Computed values

* Co$_2$NiCu intermetallic (space group R3m, no. 160): EAM (force field) polycrystalline shear modulus in the Voigt-Reuss-Hill approximation 67.73 GPa, Hill-averaged Young's modulus 177.9 GPa, elastic stiffness c11 277.7 GPa, elastic stiffness c12 114.2 GPa, elastic stiffness c13 88.61 GPa, elastic stiffness c33 293.0 GPa
* BaEuSi$_4$ (barium europium silicide) (space group P-3m1, no. 164): r2SCAN+rVV10 volume 22.9 Å³/atom
* L12-ordered Fe$_3$Pt, (001) biaxial strain, ε = +1.2%: PBEsol density 11.95 g/cm^3, mean nearest-neighbor separation 2.599 angstrom, minimum first-shell distance around Fe 2.599 angstrom, distance from Fe to its farthest first-shell neighbor 2.639 angstrom, lattice strain perpendicular to the (001) planes -1.877 %
* CsRbFCl (space group P4mm, no. 99): PBE elastic stiffness c33 16.08 GPa, elastic stiffness c44 3.37 GPa, ν$_{VRH}$ 0.313, longitudinal sound velocity v$_l$ (polycrystalline) 2.579 km/s, transverse wave speed c$_T$ in a polycrystalline solid 1.345 km/s, Debye temperature from elastic wave velocities 136.2 K
* Ca2SnO4 (space group Pbam), -0.5% uniaxial strain along [001]: rigid-ion Morse (force field) volume 13.1 Å³/atom; vs observed: unstrained Ca2SnO4 (Pbam): volume = 13.02 Å³/atom (diffraction)
* PbSnCO (space group R3m, no. 160): MACE-MPA-0 (machine-learned potential) (remark: doubtful: it includes the strain energy of another functional's geometry) formation energy from the elements 0.01 eV per atom
* TlGaTi$_2$S$_6$ (thallium gallium titanium sulfide) (space group Pmm2, no. 25): HSE03 computed direct band gap 1.159 eV
* NbNiAl$_2$ intermetallic (space group I-4m2, no. 119): r2SCAN volume 14.5 Å³/atom
* BiSbTe$_3$, ultrathin sheet, +1% in-plane biaxial strain: PBE0@PBE (remark: doubtful) electron affinity 4.00 eV
* CdZn$_3$O$_4$ (cadmium zinc oxide) (space group Pm, no. 6), (001) biaxial strain, ε = +3%: r2SCAN (remark: doubtful: it includes the strain energy of another functional's geometry) E$_{strain}$ 25.85 meV/atom
* InSb (indium antimonide): LDA Vickers hardness H$_V$ from an empirical formula 3.371 GPa, longitudinal sound velocity v$_l$ (polycrystalline) 3.619 km/s, transverse wave speed c$_T$ in a polycrystalline solid 1.958 km/s, Debye temperature from elastic wave velocities 201.3 K; vs observed: Knoop hardness = 223 kgf/mm² (zincblende, 300 K), longitudinal speed of sound = 3.66 km/s (298 K), transverse speed of sound = 1.91 km/s (293 K), Debye temperature = 200 K (zincblende, from elastic constants)
* CsRbSnBr$_6$ (cesium rubidium tin bromide) (space group F-43m, no. 216): PBE ν$_{VRH}$ 0.280, longitudinal sound velocity v$_l$ (polycrystalline) 1.887 km/s, transverse wave speed c$_T$ in a polycrystalline solid 1.043 km/s, Debye temperature from elastic wave velocities 102.7 K
* CoPdGe$_2$ (cobalt palladium germanide) (space group Pmn2$_1$, no. 31): PBEsol volume 14.3 Å³/atom
* CaB$_2$PtO$_6$ (space group R-3, no. 148), (10-10) biaxial strain, ε = +0.5%: SCAN E$_{strain}$ 0.358 meV/atom, average in-plane stress (σ$_{xx}$ + σ$_{yy}$)/2 (tensile > 0) 1.150 GPa
* K$_2$PtC$_2$ (potassium platinum carbide) (space group P-3m1, no. 164): PBEsol computed direct band gap 0.967 eV
* TaWSi2 (space group Pmmm), at 3 GPa: PBE electronic DOS in a window of about ±0.2 eV centered on the Fermi energy 0.517 states/eV per atom, mean Fermi speed 6.715 10⁵ m/s
* MnTe (manganese telluride) (space group P6$_3$/mmc, no. 194): HSE06 largest atomic spin magnetic moment 4.315 μB; vs observed: ordered moment = 5 μB (NiAs type, for Mn)
* MgLu$_2$O$_4$ (magnesium lutetium oxide) (space group I4/mmm, no. 139), at 1.5 GPa: LDA lattice parameter a 3.656 angstrom, unit-cell parameter c 11.27 angstrom, density 9.667 g/cm^3, mean nearest-neighbor separation 1.959 angstrom, minimum first-shell distance around O 1.828 angstrom, distance from O to its farthest first-shell neighbor 2.061 angstrom
* WN (tungsten nitride) (space group P6$_3$/mmc, no. 194): LDA electronic DOS in a window of about ±0.2 eV centered on the Fermi energy 0.305 states/eV per atom
* Ca3BN3 (space group P4/mmm), +2.25% uniaxial strain along [100]: PBEsol computed VBM–CBM gap 0.41 eV
* Sn$_5$STe$_4$ (space group I4/mmm, no. 139): PET-OMat-S (machine-learned potential) bulk modulus K 36 GPa
* AgTaS$_3$ (silver tantalum sulfide) (space group R3c, no. 161): PBEsol conduction-band effective mass 0.41 m_e
* 4H-SiC (space group P6$_3$mc, no. 186), (0001) biaxial strain, ε = +0.5%: PBEsol lowest optical phonon frequency at Γ (imaginary shown as negative) 188.7 cm^-1, mean electronic dielectric constant ε$_∞$ 7.230; vs observed: unstrained SiC (4H, P63mc): electronic permittivity = 6.78 (along c)
* CdSnO3 (space group R32), +3% biaxial strain in the (11-20) plane: PBE average in-plane stress (σ$_{xx}$ + σ$_{yy}$)/2 (tensile > 0) 4.824 GPa